DFT results

rhombohedral ClCsINa (R3m, rhombohedral); GGA-PBE (remark: without LO-TO splitting); highest Γ-point phonon frequency: 133 cm-1
chalcopyrite-type zinc germanium diphosphide, (001)-plane biaxial strain: -1%; GGA-PBE; conduction-band effective mass: 0.22 m_e
monoclinic Ga₃N₇Sc₄ (C2/m, monoclinic); r²SCAN; mass per unit volume: 5.458 g/cc; nearest-neighbor distance averaged over all atoms: 2.099 angstrom; cell parameter a: 10.35 angstrom; b-axis lattice constant: 3.142 angstrom; cell length c: 9.150 angstrom; lattice angle β of the conventional cell: 94.90 degrees
tetragonal Fe₄STe₃ (P4mm, tetragonal); PBE+D3(BJ); near-Fermi-level density of states (DOS, window half-width ≈ 0.2 eV): 0.682 states/eV per atom; spin polarization ratio near the Fermi energy: -6.76 %; largest atomic spin magnetic moment: 1.928 μB; structural energy difference relative to the Pmm2 form: -20.88 meV atom⁻¹
zircon-type scandium(III) phosphate, biaxially strained by +2% in the (001) plane, cell otherwise fixed; GGA-PBE (remark: without LO-TO splitting); highest Γ-point phonon frequency: 1005 cm-1
2H-CuAlO2 (P63/mmc), +1.2% biaxial strain in the (0001) plane; GGA-PBEsol; average volume per atom: 10.1 Å³/atom; vs expt.: unstrained CuAlO2 (P63/mmc): volume 9.99 Å³/atom (diffraction)
TaVN2 (P4/mmm), on the lattice of TaNbN2; LDA; mean magnitude of the group velocity on the Fermi surface: 4.587 10⁵ m/s
SnGeSi2O8 (C2/m); GGA-PBE; average volume per atom: 9.6 Å³/atom
hexagonal BGaN₂ (P6̄2m, hexagonal); HSE06@PBE; calculated Eg: 3.55 eV
trigonal AlGaIn₂N₄ (P3m1, trigonal); GW (G0W0 from PBE); calculated Eg^dir: 0.950 eV
WMoO6 (P4cc); PET-OMat-S (machine-learned potential); average volume per atom: 14.1 Å³/atom
tetragonal Mo2B (I4/mcm), -1% biaxial strain in the (001) plane; r²SCAN; average volume per atom: 12.0 Å³/atom; vs expt.: unstrained Mo2B (I4/mcm): volume 12.15 Å³/atom (diffraction)
tetragonal lead zirconate titanate 50/50 (P4mm, tetragonal), (001)-plane biaxial strain: -1%; GGA-PBEsol; directionally averaged hole effective mass (harmonic mean): 0.497 m_e; E_strained − E_unstrained: 1.384 meV atom⁻¹; direction-averaged in-plane stress σip (positive for tension): -1.533 GPa
trigonal MoPtS₂Te₂ (P3m1, trigonal); rVV10; average volume per atom: 22.6 Å³/atom
tetragonal NbO₆Pb₂Zr (P4mm, tetragonal); SevenNet-0 (machine-learned potential); structural energy difference relative to the Fm3̄m form: -8.74 meV atom⁻¹
AsB3O6 (C2), +3% uniaxial strain along [001]; GGA-PBEsol; conduction-band effective mass: 1.46 m_e